{"formula": "BaPdLiGa", "sg": "R3m, no. 160", "xc": "r2SCAN", "volume [Å³/atom]": 25}
{"formula": "Nb2Mo3Si", "sg": "Cmmm, no. 65", "xc": "PET-OMat-S (machine-learned potential)", "volume [Å³/atom]": 16}
{"formula": "V4GaSnC2", "sg": "P-6m2, no. 187", "xc": "r2SCAN+SOC", "volume [Å³/atom]": 13}
{"formula": "Fr3CsPt2H4", "sg": "Amm2, no. 38", "xc": "r2SCAN-L", "volume [Å³/atom]": 27}
{"formula": "Ti8Fe2ZnCd", "sg": "I4/mmm, no. 139", "xc": "PET-OMat-S (machine-learned potential)", "volume [Å³/atom]": 16}
{"formula": "LaOsSi3", "sg": "I4mm, no. 107", "case": "under biaxial strain of -1% in the (001) plane", "xc": "rev-vdW-DF2", "volume [Å³/atom]": 18}
{"formula": "Zr2TiCu2In3", "sg": "Amm2", "xc": "PBEsol", "volume [Å³/atom]": 18}
{"formula": "Sr4ZnCdAs4", "sg": "Cm, no. 8", "xc": "PET-OMat-S (machine-learned potential)", "volume [Å³/atom]": 29}
{"formula": "ScHfRh2", "sg": "Fm-3m, no. 225", "xc": "MS2", "volume [Å³/atom]": 17}
{"formula": "ScPtZn", "sg": "P-62m, no. 189", "xc": "HISS+SOC", "volume [Å³/atom]": 17}
{"formula": "SbPO4", "sg": "Cmcm", "xc": "r2SCAN+D3(BJ)", "volume [Å³/atom]": 14}
{"formula": "wurtzite GaN", "sg": "P63mc", "xc": "GFN1-xTB (tight binding)", "volume [Å³/atom]": 13, "expt.": "volume 11.52 Å³/atom (diffraction)"}
{"formula": "Cd5ZnSSe5", "sg": "R3", "case": "+0.5% biaxial strain in the (0001) plane", "xc": "HSE12s", "volume [Å³/atom]": 27}
{"formula": "BaCuAgVS4", "sg": "C2", "xc": "PET-OMat-S (machine-learned potential)", "volume [Å³/atom]": 23}
{"formula": "SrSnO3", "sg": "R-3c, no. 167", "xc": "PET-OMat-S (machine-learned potential)", "volume [Å³/atom]": 14, "expt.": "SrSnO3 (Pnma): volume 13.13 Å³/atom (diffraction)"}
{"formula": "TiHfC2", "sg": "R-3m, no. 166", "xc": "LAK", "volume [Å³/atom]": 12}
{"formula": "BaSr2MgO", "sg": "P4/mmm, no. 123", "xc": "MACE-MPA-0 (machine-learned potential)", "volume [Å³/atom]": 32}
{"formula": "Sb2AsSe", "sg": "C2/m, no. 12", "xc": "r2SCAN", "volume [Å³/atom]": 25}
{"formula": "stannite Cu2ZnGeSe4", "sg": "I-42m, no. 121", "case": "under biaxial strain of -2% in the (001) plane", "xc": "MACE-MPA-0 (machine-learned potential)", "volume [Å³/atom]": 22, "expt.": "unstrained Cu2ZnGeSe4 (I-42m): volume 21.73 Å³/atom (diffraction)"}
{"formula": "Rh2PdZn3", "sg": "P4/mmm, no. 123", "xc": "HSE06", "volume [Å³/atom]": 14}
{"formula": "CdZnSeTe", "sg": "P3m1", "case": "-4.5% biaxial strain in the (0001) plane", "xc": "Stillinger-Weber (force field)", "volume [Å³/atom]": 26}
{"formula": "SrV2O6", "sg": "C2/m, no. 12", "case": "4 GPa", "xc": "optB88-vdW", "volume [Å³/atom]": 13, "expt.": "SrV2O6 (Pnma) at ambient pressure: volume 12.49 Å³/atom (diffraction)"}
{"formula": "ZrAg5", "sg": "P4/mmm, no. 123", "xc": "PBEsol", "volume [Å³/atom]": 17}
{"formula": "H2P2ZrO6", "sg": "P-3", "xc": "LDA", "volume [Å³/atom]": 12, "expt.": "H2P2ZrO6 (P-3m1): volume 12.89 Å³/atom (diffraction)"}